DFT results

Crystal; Space group; Case; Functional; Remark; Result; experiment
Fe-Ni-Al compound FeNiAl2; No. 123; substitutional Cu on the Ni site (CuNi), 1 in 8; r²SCAN; -; substitution energy 0.72 eV; -
Cs2RbGaF6; Fm-3m; neutral Rb vacancy, 40-atom cell; r²SCAN+D3(BJ); -; "net spin moment of the cell 1 μB; largest spin moment on one atom 0.065 μB"; -
Cu-Zn compound Cu3Zn; No. 12; neutral missing Cu atom (VCu) (site 2 of 3), 32-atom cell; r²SCAN; -; density of states within about 0.4 eV of the Fermi level 0.257 states/eV per atom; -
barium hexafluorozirconate; No. 67; -; HSE06; -; "lattice constant a 7.664 Å; lattice constant b 11.39 Å; lattice constant c 5.543 Å; density 4.702 g/cm³; mean distance to the nearest neighbour 2.157 Å; mean distance from Zr to its 8 nearest neighbours 2.134 Å"; a = 7.681, b = 11.357, c = 5.511 Å (293 K, X-ray diffraction, on the paper's own axes)
Hf-Au-Al compound HfAuAl; No. 187; neutral missing Au atom (VAu), 36-atom cell; SCAN+rVV10; doubtful; density of states within about 0.4 eV of the Fermi level 0.508 states/eV per atom; -
BaCa5As6; Amm2; -; r²SCAN; -; volume 28.2 Å³ per atom; -
YRhAl5; P4/mmm; neutral Al vacancy (12-fold site), 56-atom cell, from the pure elements; MACE-MPA-0 (machine-learned potential); -; formation energy 2.16 eV; -
Ti-Cu-Al compound TiCu2Al4; No. 160; -; GGA-PBEsol; -; lowest optical phonon at the zone centre (negative if imaginary) 62.33 cm⁻¹; -